With DFT-HSE06, we obtain for MoNbAl₂ intermetallic [P4/mmm, #123] a calculated band gap of 0.00 eV.
Calculations on Y₂SH₄ [R3̄m, #166] with HSEsol yield a calculated band gap of 1.68 eV.
With AM05, we obtain for Y₃PdZn₂ intermetallic [P4/mmm, #123] a calculated band gap of 0.00 eV.
Calculations on K₂GeH₆ [Fm3̄m, #225] (on the lattice of K2SiH6) with r2SCAN0 yield a calculated band gap of 2.90 eV.
With DFT-HSE06, we obtain for Si₂ZrTiO₈ [Imm2, #44] a calculated band gap of 3.71 eV.
With DFT-HSE06, we obtain for TiSi₅C₆ [P3m1, #156] a calculated band gap of 1.72 eV.
Calculations on Zr₂CuZn intermetallic [P4/mmm, #123] with HSE12s yield a calculated band gap of 0.00 eV.
With DFT-HSE06, we obtain for SrCu intermetallic [R3̄m, #166] (-3% uniaxial strain along [0001]) a calculated band gap of 0.00 eV.
With PBE0-1/3, we obtain for MgZn3Te4 [R3m] a calculated band gap of 3.39 eV. When MgZn3Te4 (alloy, F-43m) is measured, the band gap is 2.4 eV (UV-vis-NIR transmittance).
With DFT-r2SCAN, we obtain for SrAlZn₂Si₂ (strontium aluminum zinc silicide) [P3̄m1, #164] a calculated band gap of 0.00 eV.
With DFT-HSE06, we obtain for Au₂In₂Sb (gold indium antimonide) [P3̄m1, #164] (-4.5% uniaxial strain along [11-20], other dimensions held) a calculated band gap of 0.00 eV.
Calculations on ordered Mg₀.₂₅Zn₀.₇₅O [P4̄3m, #215] (-3% uniaxial strain along [001]) with DFT-HSE06 yield a calculated band gap of 2.99 eV. In the lab, Mg0.25Zn0.75O (alloy, P63mc) shows a band gap of 3.83 eV (film, optical absorption).
With HISS, we obtain for Pb2Fe2OS2F2 [I4/mmm] (-3% biaxial strain in the (001) plane, other dimensions held) (remark: doubtful) a calculated band gap of 2.10 eV.
Calculations on CdHg₂ZnTeS₃ [Amm2, #38] (+4.5% shear strain between [010] and [001]) with B1WC yield a calculated band gap of 0.85 eV.
Calculations on PNSe [P3₂, #145] with DFT-HSE06 yield a calculated band gap of 2.59 eV.
Calculations on monoclinic Ga₂O₃ with HSEsol yield a calculated band gap of 4.08 eV. When it is measured, the band gap is 4.9 eV (direct).
Calculations on Ir₆Zn₃Al₂Ga intermetallic [Immm, #71] with DFT-HSE06 yield a calculated band gap of 0.00 eV.
Calculations on Cs₂SiAs₂ [Ibam, #72] with evGW@r2SCAN yield a calculated band gap of 2.44 eV.
With DFT-HSE06, we obtain for InSiTe₃ [P3̄1m, #162] a calculated band gap of 0.97 eV.
Calculations on Sr₂CrNbO₆ (strontium chromium niobium oxide) [C2/m, #12] (+2% uniaxial strain along [010]) with DFT-HSE06 (remark: not the ground state) yield a calculated band gap of 3.29 eV. As measured, unstrained Sr2CrNbO6 (Fm-3m) has a band gap of 2.36 eV (diffuse reflectance).
With HSE06+D3(BJ), we obtain for Al₂Cl₂IBr₃ [P1, #1] a calculated band gap of 4.28 eV.
With DFT-PBEsol, we obtain for K2TlInI4 [P2/m] a calculated band gap of 2.43 eV.
Calculations on MoCu3 [P4/mmm] (on the lattice of TaCu3) with DFT (LDA) yield a calculated band gap of 0.00 eV.
With HSE03, we obtain for CrRh₂Sn intermetallic [I4/mmm, #139] (-2% uniaxial strain along [110]) a calculated band gap of 0.00 eV.